Calculated properties

Crystal & Symmetry & System & Theory & Remark & Result & expt. \\
\hline
monoclinic cesium potassium copper carbide CsK$_{2}$Cu$_{3}$C$_{6}$ & C2/m & - & MACE-MPA-0 (machine-learned potential) & - & shear modulus (Hill average) 15.94 GPa; Young's modulus (Hill average) 41.72 GPa; Poisson's ratio (Hill average) 0.309; longitudinal speed of sound in a polycrystal 4.626 km/s; transverse speed of sound in a polycrystal 2.433 km/s; elastic Debye temperature 279.5 K & - \\
rhombohedral CB$_{4}$Cl$_{6}$O & R3m & sheared by +4.5% between the [11$\bar{2}$0] and [0001] axes & r2SCAN+D3(BJ) & doubtful: two programs disagree under rVV10 & mean electron effective mass 2.87 electron masses & - \\
C24H15F6O8SbS8 & P-1 & - & HSE06+D3 & - & theoretical smallest direct gap 0.361 eV & - \\
monoclinic Y$_{6}$As$_{2}$Sb$_{3}$Bi & C2/m & - & PET-OMAD-S (machine-learned potential) & - & volume 27.2 Å³ per atom & - \\
rhombohedral zirconium titanium molybdenum nitride Zr$_{2}$Ti$_{2}$Mo$_{3}$N$_{7}$ & R3m & - & PBEsol & - & density of states within about 0.4 eV of the Fermi level 0.507 states/eV per atom & - \\
triclinic Rb$_{2}$K$_{2}$Ag$_{2}$AsP & P1 & ordered P1 structure with 67% unlike-atom pairs & PBEsol & - & mean electron effective mass 0.35 electron masses & - \\
rhombohedral titanium diselenide (TiSe$_{2}$) & R$\bar{3}$m & - & vdW-DF2 & - & density of states within about 0.2 eV of the Fermi level 0.307 states/eV per atom; mean Fermi velocity 2.682 10⁵ m/s; shear modulus (Hill average) 12.03 GPa; Young's modulus (Hill average) 31.67 GPa; elastic constant C11 93.06 GPa; elastic constant C12 22.70 GPa & - \\
cubic PtNi$_{3}$Al$_{4}$ intermetallic & Im$\bar{3}$m & - & HISS & - & bulk modulus 184 GPa & - \\
Mn3Fe2Ni2 & R3m & - & HISS & - & theoretical band gap 0.00 eV & - \\
monoclinic copper zinc yttrium sulfide Cu$_{2}$ZnY$_{2}$S$_{5}$ & Cm & - & SG4 & - & theoretical band gap 1.20 eV & - \\
HgSnBi2 & P4/mmm & - & PET-OMat-S (machine-learned potential) & - & elastic constant C11 21.90 GPa; elastic constant C12 12.34 GPa; elastic constant C13 -13.99 GPa; elastic constant C33 -58.41 GPa; elastic constant C44 9.62 GPa & - \\
urea (CH$_{4}$N$_{2}$O) & P$\bar{4}$2$_{1}$m & 2 GPa & HSE06+BSE & - & binding energy of the lowest direct exciton 2.246 eV; energy of the lowest bright exciton 5.661 eV; refractive index at 589 nm with excitons 1.695 & CH4N2O (P-421m) at ambient pressure: refractive index = 1.484 (at 589 nm, in the basal plane, mineralogical optical data) \\
Ti2Pd2InSb & Ama2 & at 2.5 GPa & SG4 & - & theoretical smallest direct gap 0.434 eV & - \\
UPt4Cu & F-43m & - & PET-OMat-S (machine-learned potential) & - & bulk modulus 184 GPa & - \\
trigonal Ga$_{2}$AlNSb$_{2}$ & P3m1 & - & PBEsol & - & density of states within about 0.4 eV of the Fermi level 0.257 states/eV per atom & - \\
trigonal sodium chromium disulfide (NaCrS$_{2}$) & P$\bar{3}$m1 & constrained to the NaRhS$_{2}$ lattice & r2SCAN-L & - & largest spin moment on one atom 2.954 μB & unstrained NaCrS2 (O3-type layered, rhombohedral, R-3m): ordered moment = 3 μB (for Cr, quoted experimental value) \\
hafnium indium carbide MAX phase & P6$_{3}$/mmc & - & r2SCAN & - & volume 17.5 Å³ per atom & - \\
tetragonal nickel silver antimonide Ni$_{2}$AgSb & P4/mmm & - & PBEsol & - & elastic Debye temperature 260.8 K & - \\
monoclinic strontium calcium oxide SrCaO$_{4}$ & C2 & - & LDA & doubtful: it includes the strain energy of another functional's geometry & formation energy -2.28 eV per atom & - \\
monoclinic cadmium bismuth oxide CdBi$_{2}$O$_{4}$ & C2/m & - & PBEsol & doubtful & mean electron effective mass 0.74 electron masses & - \\
rhombohedral Al$_{5}$P$_{4}$Sb & R3m & - & OFR2 & doubtful: it includes the strain energy of another functional's geometry & formation energy -0.52 eV per atom & - \\
Cd2Zn3Se5 & I-4m2 & +3.6% biaxial strain in the (001) plane & HSE06 & - & mean electron effective mass 0.12 electron masses & - \\
Zn2HgS2Te & I-4m2 & at 6 GPa & DD-r2SCANH & - & theoretical band gap 1.58 eV & - \\
triclinic Li$_{2}$Ba$_{7}$Sn$_{2}$P$_{12}$O$_{40}$ & P$\bar{1}$ & - & r2SCAN+rVV10 & - & volume 14.2 Å³ per atom & - \\